{"formula": "Cr2SbBi", "sg": "P-6m2", "xc": "PET-OMat-S (machine-learned potential)", "energy of formation [eV/atom]": 0.27}
{"formula": "Fe2IrNi5", "sg": "I4/mmm", "case": "at 4 GPa", "xc": "GGA-PBE", "change in volume [%]": -1.818}
{"formula": "GaAlB2N4", "sg": "No. 6", "xc": "PET-OMat-S (machine-learned potential)", "lowest optical phonon at the zone centre (negative if imaginary) [cm⁻¹]": 188.1}
{"formula": "NbReMo2Se8", "sg": "No. 44", "xc": "GFN1-xTB (tight binding)", "remark": "doubtful: it relaxed to a cell whose proportions differ from the given one's by over 8%", "calculated smallest direct gap [eV]": 0.546}
{"formula": "Pd2Au", "sg": "No. 71", "case": "shear strain of +4.5% between the [100] and [010] directions", "xc": "GGA-PBEsol", "lowest optical phonon at the zone centre (negative if imaginary) [cm⁻¹]": 100.4}
{"formula": "VPtSe4", "sg": "No. 10", "xc": "DFT-LDA", "net moment [μB/atom]": 0.20}
{"formula": "cubic double perovskite ScPb2TaO6", "xc": "GGA-PBE", "lattice constant a [Å]": 8.203, "density [g/cm³]": 8.859, "mean distance to the nearest neighbour [Å]": 2.190, "experimental value": "a = 8.136 Å (powder X-ray diffraction)"}
{"formula": "GeTi3O8", "sg": "C2", "xc": "GGA-PBEsol", "energy of formation [eV/atom]": -2.67}
{"formula": "NaBH8O7", "sg": "No. 2", "case": "under biaxial strain of +2% in the (001) plane", "xc": "PBE+D3(BJ)", "longest distance from H to its first shell of neighbours [Å]": 1.000, "strain normal to the (001) plane [%]": -1.718}
{"formula": "Bi2NbS3", "sg": "No. 164", "case": "at 1 GPa", "xc": "PET-MAD-S 1.6 (machine-learned potential)", "remark": "doubtful: it relaxed to a cell whose proportions differ from the given one's by over 8%", "volume [Å³/atom]": 21.6}
{"formula": "1T-NbTe2", "sg": "No. 164", "xc": "vdW-DF-C09", "volume [Å³/atom]": 26.3, "experimental value": "NbTe2 (C2/m): volume 26.20 Å³/atom (diffraction)"}
{"formula": "Sn2ZrTiO6", "sg": "No. 160", "xc": "GGA-PBE", "volume [Å³/atom]": 13.9}
{"formula": "CuPtNiAl3", "sg": "Amm2", "xc": "PET-OMat-S (machine-learned potential)", "energy of formation [eV/atom]": -0.61}
{"formula": "BaFBr", "sg": "F-43m", "case": "at 4 GPa", "xc": "SevenNet-0+D3(BJ) (machine-learned potential)", "elastic constant C11 [GPa]": 64.33, "elastic constant C12 [GPa]": 37.95, "elastic constant C44 [GPa]": -40.43}
{"formula": "GaP", "sg": "No. 166", "xc": "GGA-PBEsol", "volume [Å³/atom]": 20.2, "experimental value": "GaP (F-43m): volume 20.24 Å³/atom (diffraction)"}
{"formula": "rokühnite (H4FeO2Cl2)", "xc": "rSCAN", "remark": "doubtful: it relaxed to a cell whose proportions differ from the given one's by over 8%", "calculated band gap [eV]": 0.00}